{"compound": "Ca1 Ni2 Si2", "space_group": "No. 139", "method": "LDA", "volume [Å³ per atom]": 15}
{"compound": "Cu1 In2", "space_group": "No. 140", "system": "same cell size and shape as AgIn2", "method": "LDA", "density of states within about 0.2 eV of the Fermi level [states/eV per atom]": 0.392}
{"compound": "Ti2Cd", "space_group": "I4/mmm", "system": "+0.8% biaxial strain in the (001) plane", "method": "r²SCAN", "density of states within about 0.2 eV of the Fermi level [states/eV per atom]": 0.551, "mean Fermi velocity [10⁵ m/s]": 2.883, "Drude plasma energy (mean over directions) [eV]": 3.089, "Drude plasma energy (along c) [eV]": 2.922, "resistivity times mean free path, ρλ (mean over directions) [10⁻¹⁶ Ω m²]": 20.59, "resistivity times mean free path, ρλ (in the basal plane) [10⁻¹⁶ Ω m²]": 17.55}
{"compound": "As1 Au1 Ba1", "space_group": "No. 187", "method": "SevenNet-0 (machine-learned potential)", "energy of formation [eV per atom]": -1.0}
{"compound": "GeSiC2", "space_group": "P-6m2", "system": "+0.75% shear strain between [11-20] and [0001]", "method": "PBE+D3", "calculated smallest direct gap [eV]": 1.670}
{"compound": "BaMg2Sb2", "space_group": "C2/m", "method": "LDA", "volume [Å³ per atom]": 31, "experiment": "BaMg2Sb2 (P-3m1): volume = 31.92 Å³/atom (diffraction)"}
{"compound": "Al1 Ca1 H1 Si1", "space_group": "No. 156", "method": "PBEsol", "volume [Å³ per atom]": 17}
{"compound": "c-boron monoarsenide", "system": "uniaxial strain ∥ [001]: +1.6%", "method": "PBEsol", "calculated smallest direct gap [eV]": 3.149, "experiment": "unstrained BAs (zinc blende, F-43m): smallest direct gap = 4.12 eV (300 K, spectroscopic ellipsometry)"}
{"compound": "In2 Zn1", "space_group": "No. 225", "method": "PBEsol", "volume [Å³ per atom]": 23}
{"compound": "As1 Pd1 S1", "space_group": "No. 198", "method": "PBEsol", "density of states within about 0.4 eV of the Fermi level [states/eV per atom]": 0.449, "shear modulus (Hill average) [GPa]": 43.61, "Young's modulus (Hill average) [GPa]": 116.9, "elastic constant C11 [GPa]": 199.7, "elastic constant C12 [GPa]": 82.79, "elastic constant C44 [GPa]": 35.81}
{"compound": "O4 Si1 Sn1", "space_group": "No. 82", "system": "uniaxial strain ∥ [001]: -1.2%", "method": "r²SCAN", "volume [Å³ per atom]": 18}
{"compound": "Al", "space_group": "Fm-3m", "system": "+2% uniaxial strain along [001], other dimensions held", "method": "vdW-DF", "density of states within about 0.2 eV of the Fermi level [states/eV per atom]": 0.429, "mean Fermi velocity [10⁵ m/s]": 14.59, "Drude plasma energy (mean over directions) [eV]": 12.53, "Drude plasma energy (in the basal plane) [eV]": 12.46, "Drude plasma energy (along c) [eV]": 12.67, "resistivity times mean free path, ρλ (mean over directions) [10⁻¹⁶ Ω m²]": 5.046, "experiment": "unstrained Al (Fm-3m): plasma energy = 15.3 eV (Drude fit to optical data), plasma energy = 12.5 eV (298 K, intraband Drude strength, optical), plasma energy = 14.8 eV, product of resistivity and mean free path = 7.6 10⁻¹⁶ Ω m² (single crystal, by Fuchs' model, residual resistivity against thickness)"}
{"compound": "K2PtBr4", "space_group": "P4/mmm", "system": "+1% biaxial strain in the (001) plane", "method": "LAK", "calculated band gap [eV]": 1.6}
{"compound": "Na4Mg3ZnAs4", "space_group": "I-42m", "method": "PBEsol", "shear modulus (Hill average) [GPa]": 22.04, "Young's modulus (Hill average) [GPa]": 55.04, "highest zone-centre vibration of the computed cell [cm⁻¹]": 335.8, "energy of mixing from NaMgAs and NaZnAs in the P4/nmm structure [meV/atom]": -0.508, "Poisson's ratio (Hill average)": 0.249, "longitudinal speed of sound in a polycrystal [km/s]": 4.444}
{"compound": "Ca1 Ga1 H1 Sn1", "space_group": "No. 156", "system": "same cell size and shape as CaGaGeH", "method": "PBEsol", "density of states within about 0.2 eV of the Fermi level [states/eV per atom]": 0.026}
{"compound": "Tl", "space_group": "P63/mmc", "method": "PBE", "density of states within about 0.2 eV of the Fermi level [states/eV per atom]": 0.462, "mean Fermi velocity [10⁵ m/s]": 10.53}
{"compound": "Ge3 Si1", "space_group": "No. 156", "system": "(0001) biaxial strain, ε = -1.5%", "method": "PBEsol", "elastic Debye temperature [K]": 400.9}
{"compound": "Be1 Cd1 S1 Se1", "space_group": "No. 156", "system": "-2.25% (0001) biaxial strain, out-of-plane dimension fixed", "method": "PBE0@PBE", "calculated band gap [eV]": 2.5}
{"compound": "Ge1 Si3", "space_group": "No. 42", "system": "uniaxial strain ∥ [100]: +2%", "method": "HSE06", "remark": "doubtful: the step to a band edge, which was taken from another method's bands, may not hold here", "calculated smallest direct gap [eV]": 0.583}
{"compound": "C15 ScAl2", "method": "PBEsol", "electron-phonon coupling constant λ": 0.267, "electrons' mean free path at 300 K [nm]": 8.181}
{"compound": "Al1 Na1 Si1", "space_group": "No. 129", "system": "external pressure of 6 GPa", "method": "r²SCAN+rVV10", "volume [Å³ per atom]": 18, "experiment": "Al1 Na1 Si1 (P4/nmm) at ambient pressure: volume = 21.03 Å³/atom (diffraction)"}
{"compound": "CrB-type calcium monosilicide", "system": "external pressure of 4 GPa", "method": "r²SCAN", "volume [Å³ per atom]": 22, "experiment": "CaSi (Cmcm) at ambient pressure: volume = 24.22 Å³/atom (diffraction)"}
{"compound": "sphalerite-type cadmium(II) telluride", "system": "(001) biaxial strain, ε = +1.5%", "method": "WC", "calculated smallest direct gap [eV]": 0.512, "experiment": "unstrained CdTe (zincblende, F-43m): band gap = 1.49 eV (298 K, direct)"}
{"compound": "hexagonal trilithium phosphide", "system": "(0001) biaxial strain, ε = -1%", "method": "PBEsol", "remark": "doubtful", "volume [Å³ per atom]": 14, "experiment": "unstrained Li3P (P63/mmc): volume = 14.63 Å³/atom (167 K, diffraction)"}
{"compound": "zinc-blende aluminium arsenide", "system": "uniaxial strain ∥ [111]: -1%", "method": "GW (G0W0 from PBE)", "calculated smallest direct gap [eV]": 2.684, "experiment": "unstrained AlAs (F-43m): smallest direct gap = 3.0 eV (approximate)"}
{"compound": "3C-SiC", "space_group": "F-43m", "system": "-0.8% uniaxial strain along [110]", "method": "optB88-vdW", "volume [Å³ per atom]": 10, "experiment": "unstrained SiC (F-43m): volume = 10.35 Å³/atom (diffraction)"}
{"compound": "Cu1 Ti1", "space_group": "No. 62", "method": "PET-OMAD-S (machine-learned potential)", "remark": "without LO-TO splitting", "top optical phonon [cm⁻¹]": 291}
{"compound": "CuAu-ordered Ga2SbAs", "space_group": "P-4m2", "method": "LDA", "energy of mixing from GaSb and GaAs in the F-43m structure [meV/atom]": 31.29}
{"compound": "D022 TaAl3", "space_group": "I4/mmm", "method": "PBEsol", "elastic constant C13 [GPa]": 59.30, "elastic constant C33 [GPa]": 290.4, "elastic constant C44 [GPa]": 109.8, "Poisson's ratio (Hill average)": 0.188, "longitudinal speed of sound in a polycrystal [km/s]": 6.398, "transverse speed of sound in a polycrystal [km/s]": 3.964}
{"compound": "Al5 Mo1", "space_group": "No. 182", "method": "PET-OMAD-S (machine-learned potential)", "volume [Å³ per atom]": 15, "experiment": "volume = 15.43 Å³/atom (diffraction)"}
{"compound": "zinc-blende indium monophosphide", "space_group": "No. 216", "system": "(111) biaxial strain, ε = +1.5%", "method": "PBE", "energy relative to the unstrained cell [meV/atom]": 4.219, "mean in-plane stress, positive in tension [GPa]": 1.871}
{"compound": "C3 Ta1 Ti2", "space_group": "No. 164", "method": "PBE", "volume [Å³ per atom]": 11}